PbZrBr6, free-standing 2D crystal, -1.5% biaxial strain in its plane | HSE06@PBE | E_vac − E_CBM: 3.5 eV
orthorhombic CrNbO4 [Cmmm] | GGA-PBE | magnetization M: 0.5 μB per atom
BiAsS3, free-standing 2D crystal | GGA-PBEsol | ionisation energy: 5.8 eV
trigonal Cd2ZnS2Se [P3m1], +2.25% biaxial strain in the (0001) plane, other dimensions held | GGA-PBE | electron effective mass m*: 0.11 m₀
monoclinic NaLiMn2O4 [P2] | GGA-PBEsol | electron effective mass m*: 1.63 m₀
monoclinic Ga2NSb [Cm] | GGA-PBEsol | average DOS within approximately ±0.4 eV of the Fermi level: 0.197 states/eV per atom
tetragonal YTaO4 [P-4m2] | GW (G₀W₀@PBE) | calculated direct gap Eg,dir: 4.213 eV; vs experiment: YTaO4 (C2/c): optical gap 5.0 eV (single crystal, absorption edge from Tauc plots of polarized transmittance)
rhombohedral Sr2NBr [R-3m] | PET-MAD-S 1.6 (machine-learned potential) | formation enthalpy: -1.6 eV/atom
Ti2VS2Se4 [P3m1], +0.75% uniaxial strain along [1-100] | PBE+D3(BJ) | volume: 19 Å³ per atom
cubic Rb4Br3Cl [Im-3m], on the lattice of Cs4Br3Cl | HSE06@PBE | calculated direct gap Eg,dir: 5.062 eV
CoFe [R-3m] | GGA-PBE | magnetization M: 2.0 μB per atom; vs experiment: CoFe (ordered CsCl type, Pm-3m): saturation moment per atom 2.5 μB (298 K, atomically ordered, approximate value)
perite (PbBiO2Cl) | LDA | wavenumber of the lowest-lying optical phonon at the Brillouin zone centre (negative if imaginary): 72.97 cm-1